Simulation summary

Task: estimate the r²SCAN+rVV10 result for Sr2CaRh (Pnma).
Answer: B0 27 GPa

Q: What does DFT (r2SCAN) give for HgCr2O4 (Fd-3m)?
A: The B0 is 181 GPa.

Q: What does r²SCAN+rVV10 give for Ag4TeS5 (No. 2)?
A: The B0 is 33 GPa.

Q: What does r²SCAN+U give for β-Cu2V2O7 (C2/c)?
A: The B0 is 84 GPa.
In experiments on Cu2V2O7 (C2/c), the bulk modulus is 53.9 GPa (single crystal, single-crystal X-ray diffraction in helium).

Task: estimate the DFT (r2SCAN) result for Dy2FeCo3 (No. 166).
Answer: B0 117 GPa

Task: estimate the DFT (r2SCAN) result for Mg5OS4 (No. 119).
Answer: B0 65 GPa

Q: What does DFT (r2SCAN) give for Dy3CS2 (No. 71)?
A: The B0 is 108 GPa.

Task: estimate the r²SCAN+rVV10 result for Mg2HgSeS2 (No. 36).
Answer: B0 57 GPa